Simulation summary

When Hf8O47TeTi16 (No. 8) is calculated with r2SCAN, the average volume per atom is 11.6 Å³ per atom.
We ran r2SCAN on Ag2CsPSSe3 (No. 40) and found that its average volume per atom is 30.7 Å³ per atom.
We ran r2SCAN on BaCdH4 (No. 62) and found that its average volume per atom is 15.4 Å³ per atom.
We ran optB86b-vdW on 2H-tungsten sulfide selenide and found that its average volume per atom is 19.2 Å³ per atom.
When FeInPd3 (No. 65) is calculated with r2SCAN, the average volume per atom is 15.5 Å³ per atom.
Experimentally, Yb (P63/mmc) has a volume of 41.63 Å³/atom (diffraction). When ytterbium (No. 225) is calculated with r2SCAN, the average volume per atom is 34.1 Å³ per atom.
When Hf2O6Th (No. 12) is calculated with r2SCAN, the average volume per atom is 14.5 Å³ per atom.
In the lab, KPZn (P63/mmc) shows a volume of 24.48 Å³/atom (diffraction). When KPZn (No. 194) is calculated with r2SCAN, the average volume per atom is 24.1 Å³ per atom.
We ran r2SCAN on KS6Sc4 (No. 10) (ISPIN = 1) and found that its average volume per atom is 23.1 Å³ per atom.
We ran r2SCAN on Mg3WN4 (I-43m) and found that its average volume per atom is 10.1 Å³ per atom.
When BeGeSr (No. 194) is calculated with r2SCAN, the average volume per atom is 22.0 Å³ per atom.
When Al4CuRaSi2 (No. 166) is calculated with r2SCAN, the average volume per atom is 21.4 Å³ per atom.